First-principles data

At the vdW-DF-cx level, Ta2S5 (C2/m, monoclinic) shows a volume of 19.6 Å^3/atom.

At the DFT (PBE) level, ordered Ge0.5Si0.5O2 (C2221, orthorhombic) shows a volume of 15.3 Å^3/atom.

According to Stillinger-Weber (force field), Cd3SSe2 (Imm2, orthorhombic) has a volume of 26.7 Å^3/atom.

At the DFT (PBEsol) level, polar orthorhombic ZrO2 shows a volume of 11.1 Å^3/atom. As measured, it has a volume of 11.28 Å³/atom (diffraction).

At the DFT (PBEsol) level, Cd3In (Immm, orthorhombic) shows a volume of 22.3 Å^3/atom.

At the r2SCAN meta-GGA level, anhydrite II (CaSO4) shows a volume of 12.7 Å^3/atom. As measured, it has a volume of 12.73 Å³/atom (diffraction).

According to SevenNet-0 (machine-learned potential), Al3P2As (Imm2) has a volume of 21.7 Å^3/atom.

At the PET-OMat-S (machine-learned potential) level, VWC (Pmn21, orthorhombic) shows a volume of 11.8 Å^3/atom.

At the PET-MAD-S 1.6 (machine-learned potential) level, ordered Si0.5Ge0.375Sn0.125 (P3m1, trigonal) shows a volume of 22.7 Å^3/atom.

According to PET-MAD-S 1.6+D3(BJ) (machine-learned potential), Na2TiMoO6 (R3) has a volume of 11.1 Å^3/atom.

According to SevenNet-l3i5 (machine-learned potential), CsCl-type NiAl has a volume of 12.0 Å^3/atom. In the lab, it shows a volume of 11.96 Å³/atom (diffraction).

At the GFN1-xTB (tight binding) level, ordered Sn0.25Ge0.75 (P3m1, trigonal) shows a volume of 26.1 Å^3/atom.

At the rev-vdW-DF2 level, SnGeSe2 (Pmc21) shows a volume of 25.4 Å^3/atom.

At the MACE-MPA-0 (machine-learned potential) level, ScVGe2Si2 (Amm2, orthorhombic) shows a volume of 15.7 Å^3/atom.

At the MACE-MPA-0 (machine-learned potential) level, Cd2Zn4S3Se3 (Cm, monoclinic) shows a volume of 23.8 Å^3/atom.

According to PET-OMat-S (machine-learned potential), NaP2BiSe6 (P21, monoclinic) has a volume of 26.9 Å^3/atom.

According to DFT-LDA, Zn4S3Se (P3m1) has a volume of 19.4 Å^3/atom.

According to PET-OMat-S (machine-learned potential), Li2Zn (R3m, rhombohedral) has a volume of 16.6 Å^3/atom.

According to DFT (PBEsol), CaHgSb (P-62m, hexagonal) has a volume of 27.0 Å^3/atom.

According to DFT (PBEsol), tetragonal TlInTe2 has a volume of 31.2 Å^3/atom. As measured, TlInTe2 (I4/mcm) has a volume of 32.28 Å³/atom (diffraction).

According to DFT-LDA, sphalerite-type ZnTe has a volume of 27.1 Å^3/atom. Experiment gives it a volume of 28.22 Å³/atom (diffraction).

At the DFT (PBEsol) level, Hf5ZrAl2N2 (Cm) shows a volume of 16.4 Å^3/atom.

At the PET-OMat-S (machine-learned potential) level, Cd3CoSe4 (Amm2) shows a volume of 27.6 Å^3/atom.

According to DFT (PBE), YAl2 (I41/amd) has a volume of 20.3 Å^3/atom.